1. FrWCl7 (#2): r2SCAN average volume per atom 31.7 A^3/atom
2. Zr4PtGa3 (#44): r2SCAN average volume per atom 19.3 A^3/atom
3. NaNiO2 (sodium nickel dioxide) (#33): HSE06 average volume per atom 13.1 A^3/atom; vs observed: NaNiO2 (C2/m): volume = 9.98 Å³/atom (diffraction)
4. ScAl(BO3)2 (#148): r2SCAN average volume per atom 8.9 A^3/atom
5. GaGeCO6 (#2): r²SCAN+rVV10 average volume per atom 13.9 A^3/atom
6. Al2GeSiTe6 (R-3): r²SCAN+rVV10 average volume per atom 29.2 A^3/atom
7. CaMnHf2Se6 (#12): r²SCAN+rVV10 average volume per atom 25.7 A^3/atom
8. Tl2NiGeO5 (#10): r²SCAN+U average volume per atom 13.6 A^3/atom
9. ScMoN2 (#216): r2SCAN average volume per atom 10.5 A^3/atom
10. YZrIrO6 (#29): r²SCAN+rVV10 average volume per atom 12.1 A^3/atom
11. ZrV2O6 (Pnma): r²SCAN+U average volume per atom 10.3 A^3/atom
12. Zn3GeO5 (#2): r2SCAN average volume per atom 13.3 A^3/atom
13. Y6O8(O2) (#12): r2SCAN average volume per atom 13.4 A^3/atom
14. InGaV2O6 (#12): r²SCAN+U average volume per atom 11.4 A^3/atom
15. Y2TaS5 (#2): r²SCAN+rVV10 average volume per atom 20.6 A^3/atom
16. FeCuAsI (#14): r²SCAN+rVV10 average volume per atom 20.8 A^3/atom
17. Y2Zn2O5 (P-3m1): r2SCAN average volume per atom 12.7 A^3/atom
18. MnAlSiPS3 (#156): r²SCAN+rVV10 average volume per atom 20.0 A^3/atom
19. Al2VO4 (P21/m): r²SCAN+U average volume per atom 9.6 A^3/atom
20. CrSn3P4 (#2): r²SCAN+rVV10 average volume per atom 20.0 A^3/atom
21. PdAs2S4 (#29): r²SCAN+rVV10 average volume per atom 21.8 A^3/atom
22. InZr3N5 (Cmcm): r²SCAN+rVV10 average volume per atom 12.3 A^3/atom
23. ZrSnSiO6 (#13): r2SCAN average volume per atom 11.8 A^3/atom
24. LiCrHP2O7 (#2): r²SCAN+U average volume per atom 11.0 A^3/atom
25. CoRu (#194): r2SCAN average volume per atom 12.4 A^3/atom
26. FeHfNS2 (#156): r²SCAN+rVV10 average volume per atom 16.4 A^3/atom
27. ZnTe (zinc telluride) (#58): r²SCAN+rVV10 average volume per atom 28.4 A^3/atom; vs observed: ZnTe (F-43m): volume = 28.22 Å³/atom (diffraction)
28. CuAgBi (P1): r²SCAN+rVV10 average volume per atom 21.2 A^3/atom
29. NiFe2O4 (Ima2): r²SCAN+U average volume per atom 10.5 A^3/atom
30. TiNb3O6 (#148): r²SCAN+U+rVV10 average volume per atom 13.0 A^3/atom
31. AlSi2C2N (#36): r2SCAN average volume per atom 10.4 A^3/atom
32. CoMoOF5 (#1): r²SCAN+U+rVV10 average volume per atom 12.7 A^3/atom